At the DFT-LDA level, MnCoPd2 in Pmmm, no. 47 (on the lattice of MnCoNi2) shows a net magnetization of 0.0 μB per atom.
At the PET-OMat-S (machine-learned potential) level, Sn in Pm-3m (at 8 GPa) shows a volume per atom of 26 Å³/atom. In the lab, Sn (I41/amd) at ambient pressure shows a volume of 27.05 Å³/atom (diffraction).
At the DFT-LDA level, S in P3121 shows a volume per atom of 21 Å³/atom. When S (Fddd) is measured, the volume is 25.78 Å³/atom (diffraction).
According to DFT-LDA, a sheet of InS (+1.5% uniaxial strain in its plane, at right angles to a shortest lattice vector) has an ionization potential (IP) of 6.6 eV.
At the r2SCAN meta-GGA level, Co2IrAg in Pmm2 shows an average DOS within approximately ±0.2 eV of the Fermi level of 0.653 states/eV per atom, a Fermi-surface average of v_F of 3.458 10⁵ m/s, a degree of spin polarisation around E_F of -39.49 % and a largest single-site spin moment (m_max) of 2.049 μB.
According to GGA-PBEsol, NaVO2 in R-3m, no. 166 (remark: not the ground state) has a calculated bandgap of 0.0 eV.
According to r2SCAN meta-GGA, Na2PtO3 in Fddd has a harmonic mean of the directional hole effective masses of 1.931 mₑ.
At the RPBE level, YMoSi in P4/nmm, no. 129 shows a volume per atom of 20 Å³/atom.
At the r2SCAN meta-GGA level, RuCuAl4 in Cmmm, no. 65 (-0.5% biaxial strain in the (100) plane) shows a d_max from Al to its first coordination shell of 3.135 Å and a strain component in the direction normal to (100) of 0.442 %.
At the PBE0@PBE level, Li6CdCl8 in Fm-3m, no. 225 shows a calculated bandgap of 6.4 eV.
According to PBE+U, TbPbCr3O7 in Cmm2, no. 35 has an E_f of -2.2 eV per atom.
According to PW91, Zn3PAs in Pmm2, no. 25 (on the lattice of Zn3PSb) has an average DOS within approximately ±0.2 eV of the Fermi level of 0.155 states/eV per atom.
According to DFT-LDA, Ge2BiSb3Te8 in Cm (remark: doubtful: it includes the strain energy of another functional's geometry) has an E_f of -0.1 eV per atom.
At the r2SCAN meta-GGA level, NbTi3Si2Ge2 in Pmm2, no. 25 shows a volume per atom of 16 Å³/atom.
According to GGA-PBE, ErS in F-43m, no. 216 (-2.25% biaxial strain in the (001) plane) has an average DOS within approximately ±0.2 eV of the Fermi level of 2.751 states/eV per atom, a Fermi-surface average of v_F of 0.680 10⁵ m/s, a degree of spin polarisation around E_F of -77.33 %, a largest single-site spin moment (m_max) of 2.301 μB, an elastic strain energy of -10.08 meV per atom and an average of the two in-plane principal stresses (tension taken as positive) of -0.928 GPa.
At the GGA-PBE level, SrSnO3 in Pm-3m, no. 221 (at 10 GPa) shows a volume per atom of 13 Å³/atom. Measurements on SrSnO3 (Pnma) at ambient pressure find a volume of 13.13 Å³/atom (diffraction).
According to PET-OMat-S (machine-learned potential), Sc2In2AlN5 in I4mm, no. 107 (+1.6% uniaxial strain along [001]) has an elastic strain energy of 1.532 meV per atom and a uniaxial stress σ (positive in tension) of 2.552 GPa.
According to PBE+D3(BJ), beta-InSe in P63/mmc has a cell length a of 4.020 Å, a length of lattice vector c of 16.71 Å, a D_calc of 5.503 g/cm^3 and a mean nearest-neighbor separation of 2.655 Å. Experimentally, it has a = 4, c = 16.62 Å (β, exfoliated flakes, X-ray diffraction) and a density of 5.55 g/cm³ (hexagonal).
According to r2SCAN meta-GGA, WMoO6 in P4/nmm (at 5 GPa) has a volume per atom of 14 Å³/atom.
At the DFT-LDA level, rhombohedral Al4C3 shows an E_f of -0.1 eV per atom. As measured, it has a formation enthalpy of -209 kJ/mol (298 K).
According to PET-MAD-S 1.6 (machine-learned potential), InGaAlSb3 in P3m1, no. 156 (remark: without LO-TO splitting) has a highest-frequency Γ mode without LO–TO splitting of 313 cm-1.
According to GGA-PBE, a sheet of Ta4ReS10 has a mean nearest-neighbor separation of 2.448 Å, a height difference Δz between the highest and lowest atoms of 3.139 Å, a cell length a of 3.302 Å, a b lattice parameter of 28.53 Å and a ⟨d⟩ from the Re site to its 6 NNs of 2.413 Å.
According to CHGNet 0.3.0 (machine-learned potential), β1-Ni3Si (at 2.5 GPa) has a volume per atom of 11 Å³/atom.
According to GW (G₀W₀@LDA), WS2 in P63/mmc, no. 194 (at 1 GPa) (remark: doubtful: the k-points may have missed a band edge, or a crossing of bands) has a calculated minimum direct band gap of 2.565 eV. Experiment gives WS2 (P63/mmc) a smallest direct gap of 1.97 eV (roughly, as the A exciton's energy, at an unstated temperature, by spectroscopic ellipsometry, on exfoliated multilayer flakes).